Calculated properties

With PET-OMat-S (machine-learned potential), we obtain for Nb3Mo3CuAl [Pmm2, #25] a B_0 of 173 GPa.
With PET-OMat-S (machine-learned potential), we obtain for ordered Ba0.5Ca0.5ZnGe [P-3m1, #164] a B_0 of 41 GPa.
With PET-OMat-S (machine-learned potential), we obtain for PtCuPS2 [Cmc21, #36] a B_0 of 113 GPa.
Calculations on AgNaCdSiS4 [I-4, #82] with HSE06 hybrid DFT yield a B_0 of 49 GPa.
With HSE06 hybrid DFT, we obtain for Pd4Cu2InSn [Cmmm] a B_0 of 148 GPa.
With DFT (PBEsol), we obtain for In3Ga3Sb4As2 [P3m1] a B_0 of 50 GPa.
With DFT (PBEsol), we obtain for RuTe2 [Pa-3] a B_0 of 132 GPa.
Calculations on ordered Zn1.5Cd0.5AlPN4 [P1, #1] with DFT (PBEsol) yield a B_0 of 189 GPa.
With EAM (force field), we obtain for FePd3 [I4/mmm, #139] a B_0 of 199 GPa. Experimentally, FePd3 (atomically ordered cubic (Cu3Au type), Pm-3m) has a bulk modulus of 183 GPa (high-pressure powder neutron diffraction).
Calculations on MnNi2Al3 [P4/mmm, #123] with PET-OMat-S (machine-learned potential) yield a B_0 of 154 GPa.
Calculations on Y2In2AlN5 [R-3m, #166] with DFT (PBEsol) yield a B_0 of 183 GPa.
With PET-MAD-S 1.6 (machine-learned potential), we obtain for La3Y2LuSe3S3 [Cm] a B_0 of 81 GPa.